Calculated properties

Calculations on HfSeTe (space group P3m1) (+2% biaxial strain in the (0001) plane) with HSE06+D3(BJ) yield a computed minimum direct band gap of 1.345 eV, a strain energy of 6.938 meV per atom and an average in-plane stress (tensile positive) of 2.244 GPa. With HSE06, we obtain for ordered Hf0.2Ti0.8S2 (space group C2/m) (+1.6% biaxial strain in the (001) plane) a computed minimum direct band gap of 1.012 eV. With M06-SX, we obtain for t-hafnium(IV) oxide (at 2.5 GPa) a computed minimum direct band gap of 6.904 eV. Experiment gives HfO2 (phase not stated) at ambient pressure a smallest direct gap of 5.9 eV. Calculations on rhombohedral tetraaluminium tricarbide (space group R-3m) (+1.12% shear strain between [1-100] and [0001]) with M08-HX yield a computed minimum direct band gap of 5.351 eV. With HSE06, we obtain for B2PSb (space group P-4m2) a computed minimum direct band gap of 1.274 eV. With HSE06, we obtain for Ba2Ca2P2O (space group I4/mmm) (on the lattice of Ba2Ca2As2O) a computed minimum direct band gap of 1.319 eV. With GGA-PBEsol, we obtain for Ga3AlPAs3 (space group P3m1) (+2% biaxial strain in the (0001) plane) a computed minimum direct band gap of 0.554 eV. With HSE06, we obtain for SrGaH5 (space group F-43m) a computed minimum direct band gap of 3.904 eV. With MS0, we obtain for Cu2CdGeTe4 (space group I-42m) (remark: doubtful: the gap is so narrow that the bands may be crossed or inverted) a computed minimum direct band gap of 0.029 eV. Calculations on KYS2 (space group R-3m) with PBE0-1/3 yield a computed minimum direct band gap of 5.449 eV. With r²SCAN, we obtain for CuAu-I ordered InGaAs2 (space group P-4m2) a computed minimum direct band gap of 0.287 eV. Experimentally, Ga0.5In0.5As (alloy, F-43m) has a band gap of 0.72 eV (polycrystal, 300 K, direct, n = 5e16 to 2.5e18 cm-3, photoconductivity). With vdW-DF-C09, we obtain for dilithium oxide (space group P42/mnm) a computed minimum direct band gap of 3.339 eV. Calculations on GaN (space group P42/mnm) with HSE06 yield a computed minimum direct band gap of 3.233 eV. Measurements on GaN (wurtzite, P63mc) find a band gap of 3.4 eV (at Γ). With HSE03, we obtain for Sc2InAlN4 (space group R-3m) (+2% uniaxial strain along [0001]) a computed minimum direct band gap of 3.052 eV. With DSH, we obtain for HInS2 (space group R3m) a computed minimum direct band gap of 3.905 eV. Calculations on ordered In0.75Ga0.25P (space group Pm) with HSEsol+SOC yield a computed minimum direct band gap of 1.318 eV. In the lab, In0.75Ga0.25P (P63mc) shows a band gap of 1.6 eV (nanostructure, 10 K, photoluminescence assigned to band-to-band emission). With HSE06, we obtain for MgZn4S3Se2 (space group R3m) (+3.6% uniaxial strain along [1-100], other dimensions held) a computed minimum direct band gap of 2.428 eV, a strain energy of 9.085 meV per atom and a uniaxial stress (tension positive) of 3.637 GPa. Calculations on ε-bismuth sesquioxide (-1.5% biaxial strain in the (100) plane) with HSE06 yield a computed minimum direct band gap of 3.095 eV, a strain energy of 2.313 meV per atom and an average in-plane stress (tensile positive) of -1.323 GPa. When unstrained Bi2O3 (β, tetragonal, P-421c) is measured, the band gap is 2.58 eV. With LDA, we obtain for HgN2 (space group C2/m) a computed minimum direct band gap of 0.861 eV. Calculations on LaIrSi (space group P4/nmm) with HSE06 yield a computed minimum direct band gap of 0.676 eV. With HSE06, we obtain for PbO2 (space group Pnnm) (at 4.5 GPa) (remark: doubtful) a computed minimum direct band gap of 0.508 eV. Calculations on GaBAs2 (space group R3m) (at 5 GPa) with M08-SO yield a computed minimum direct band gap of 3.508 eV. With HSE06, we obtain for Sc2InGaN4 (space group R3m) (+2.4% uniaxial strain along [0001]) a computed minimum direct band gap of 2.483 eV. With r2SCAN+SOC, we obtain for Sn3Pb5O12 (space group P1) a computed minimum direct band gap of 1.194 eV. Calculations on corundum-type In2O3 (space group R-3c) (-1.5% biaxial strain in the (11-20) plane) with HSE06 yield a computed minimum direct band gap of 2.805 eV. In experiments on unstrained In2O3 (Ia-3), the optical gap is 3.7 eV. With HSE06, we obtain for Sr2LaBiO6 (space group R-3) (on the lattice of Ca2LaBiO6) a computed minimum direct band gap of 4.533 eV. Calculations on 4H-stannic sulfide (+5.4% shear strain between [0001] and [1-100]) with GW (G0W0@r2SCAN) yield a computed minimum direct band gap of 2.752 eV. Measurements on unstrained SnS2 (CdI2 type, P-3m1) find a smallest direct gap of 2.88 eV (single crystal, forbidden direct transitions, optical absorption). Calculations on MgLi4P2 (space group P42/mnm) with HSE06 yield a computed minimum direct band gap of 0.690 eV. Calculations on Mg2Al2S3Te2 (space group P-3m1) (-2.4% biaxial strain in the (0001) plane, other dimensions held) with HSE06+D3 yield a computed minimum direct band gap of 3.726 eV, a strain energy of 11.08 meV per atom and an average in-plane stress (tensile positive) of -3.195 GPa. With DD-r2SCANH, we obtain for titanium(IV) oxide-II (-1.5% biaxial strain in the (001) plane) a computed minimum direct band gap of 4.322 eV. Experimentally, unstrained TiO2 (anatase, I41/amd) has a smallest direct gap of 3.5 eV. With B1WC, we obtain for Mg2CdZnO4 (space group P3m1) a computed minimum direct band gap of 2.269 eV. With r2SCANh, we obtain for CsTlY2Se4 (space group P-6m2) a computed minimum direct band gap of 3.237 eV.